First-principles data

## BaMg2PdPt (I4mm, #107)
PBEsol with the coupling to phonons results
Sommerfeld coefficient γ: 5.61 mJ/(mol K²)

## NaLu2Au3 (P4/mmm)
r2SCAN meta-GGA results
net moment: 0.00 μB per atom

## Mg2Ga2Se5 (Imm2, #44)
r2SCAN meta-GGA results
energy of formation: -1.01 eV per atom

## LiBa2ScPb2 (P-4m2, #115)
r2SCAN with spin-orbit coupling results
inversion energy by r2SCAN (negative if inverted): 0.16 eV

## Zr3Sn (Fm-3m, #225)
DFT (PBE) results
density: 7.32 g/cm³
energy above competing phases: 165 meV/atom
cohesive energy: 5.65 eV/atom
states at Fermi level: 1.39 per eV per atom

## Zn3Ge2Te5 (P3m1, #156)
r2SCAN, of the electrons alone, at long wavelengths results
birefringence: 0.684
refractive index: 3.794

## Ca4Cu3H12 (Im-3m, #229)
DFT (PBEsol) results
net moment: 0.00 μB per atom

## Li3Au(OH)2 (Pmmn, #59)
r2SCAN+D4 results
calculated band gap: 1.66 eV

## BaTaN2 (P4/nmm, #129)
r2SCAN+rVV10 results
density: 8.49 g/cm³
energy above competing phases: 146 meV/atom
cohesive energy: 6.28 eV/atom
states at Fermi level: 0.55 per eV per atom

## WC-type ZrTe
r2SCAN+rVV10 results
volume: 24.0 Å³ per atom
measured: volume = 23.63 Å³/atom (diffraction)

## RbNaZnTe2 (C2/m, #12)
r2SCAN+rVV10 results
lowest optical vibration at Γ: 30 cm⁻¹
highest vibration at Γ, with the longitudinal shift: 238 cm⁻¹

## K2TlF3 (I4/mmm, #139)
r2SCAN+rVV10 results
volume: 19.4 Å³ per atom